Formula; Symmetry; Case; lab value; Functional; Remark; Highest phonon wavenumber at q = 0 (without LO–TO splitting) [1/cm]
nitratine (sodium nitrate); R-3c, no. 167; -; NaNO3 (R-3c): highest zone-centre phonon = 1384 cm⁻¹ (powder, film, micro-Raman); DFT-PBEsol; without LO-TO splitting; 1413
rhombohedral zinc silicon nitride; R3m, no. 160; -2% equibiaxial strain in (0001); -; DFT-PBE; without LO-TO splitting; 1008
hexagonal rubidium cadmium bromide; P6_3/mmc, no. 194; -; -; SevenNet-0 (machine-learned potential); without LO-TO splitting; 168
monoclinic Al6Cu2Rh; P2/m, no. 10; -; -; PET-OMAD-S (machine-learned potential); without LO-TO splitting; 382
cadmoselite (cadmium selenide); -; -; -; PBEsol+D3(BJ); without LO-TO splitting; 196
wurtzite InSb; P63mc; +2% biaxial strain in the (0001) plane, other dimensions held; unstrained InSb (F-43m): highest zone-centre phonon = 184.8 cm⁻¹; AM05; without LO-TO splitting; 167
hcp ruthenium metal; -; -0.8% equibiaxial strain in (10-10); -; DFT-PBE; without LO-TO splitting; 268
rhombohedral AsGaPTl; R3m, no. 160; -; -; PET-MAD-S 1.6 (machine-learned potential); without LO-TO splitting; 293
tetragonal AgAlCoTi; P4mm, no. 99; -1.2% equibiaxial strain in (001); -; EAM (force field); "doubtful: it relaxed to a cell whose proportions differ from the given one's by over 8%; without LO-TO splitting"; 279
Ta3NbC4; Pm-3m; -; -; DFT-PBE; without LO-TO splitting; 598
tetragonal MoN4TiZr2; I-4m2, no. 119; -; -; DFT-PBEsol; without LO-TO splitting; 576
cubic titanium orthosilicate; F-43m, no. 216; -; -; WC; without LO-TO splitting; 1070